Computed values

[HSE] AuGeSc [P6_3mc, no. 186]: calculated E_gap = 0.00 eV
[GGA-PBEsol] CuGaI4 [I-4]: volume = 35.5 Å3/atom [experiment: volume = 35.91 Å³/atom (diffraction)]